With DFT (r2SCAN), we obtain for K2Br (P63/mmc) a shear modulus G of 3 GPa and a modulus of elasticity in tension of 8 GPa.

Calculations on Ba4ZrAs4(110) surface (P4_2/nmc, #137) with the study of adsorption in HSE06 (starting from r2SCAN+rVV10's structures) yield a HSE06 adsorption energy of O of 0.22 eV, a HSE06 adsorption energy of S of -0.75 eV and an E_ads(O) − E_ads(S) (HSE06) of 0.97 eV.

With r2SCAN+U, we obtain for NaMn2FeO6 (C2/m, #12) a ρ_calc of 3.85 g/cm^3 and an E_hull (compound itself excluded from the hull) of 17 meV/atom.

Calculations on Ga4Al2O7 (Cmc2_1, #36) with G0W0@r2SCAN yield a theoretical difference between the direct and fundamental G0W0 band gaps without excitonic effects of 0.00 eV.

Calculations on CoOsP (Pnma, #62) with DFT (r2SCAN) yield a ρ_calc of 13.21 g/cm^3, an E_hull (compound itself excluded from the hull) of 201 meV/atom, a crystal binding energy relative to isolated atoms of 5.59 eV per atom and a N(EF) of 0.53 per eV per atom.

Calculations on GeSbSe (C2/m, #12) with hybrid DFT (HSE06) yield a theoretical lowest direct bandgap of 1.13 eV and a theoretical fundamental gap including spin–orbit effects of 0.53 eV.

Calculations on Ac3Bi2(01-15) surface (R-3m, #166) with optB86b-vdW yield an E_vac − EF of 3.5 eV.

With DFT (r2SCAN), we obtain for PdHf15O32(1-31) surface (P1, #1) (remark: may be polar) a surface energy γ of 1.5 J/m2.

Calculations on Ba6Pt5Te16 (C2/m, #12) with DFT (r2SCAN) yield an enthalpy of formation of -1.1 eV per atom.

Calculations on CrReO6 (Fm-3m, #225) with DFT (r2SCAN) yield a ρ_calc of 5.66 g/cm^3, an E_hull (compound itself excluded from the hull) of 177 meV/atom, a crystal binding energy relative to isolated atoms of 5.10 eV per atom and a N(EF) of 0.20 per eV per atom.

Calculations on beta-LiPb (Pm-3m, #221) with DFT (r2SCAN) yield an average volume per atom of 22 Å³/atom. Measurements on it find a volume of 21.84 Å³/atom (diffraction).

With DFT (r2SCAN), we obtain for ReIrSi2(100) surface (P2_1, #4) (remark: on (100), next to Ir) a r2SCAN activation energy for CH4 dissociation from the gas phase of 0.50 eV, a r2SCAN E_act for CH4_ads dissociation of 0.61 eV, an ETS for CH4 dissociation in r2SCAN of 0.50 eV and an EFS(CH4 dissociation, adjacent fragments, r²SCAN) of 0.12 eV.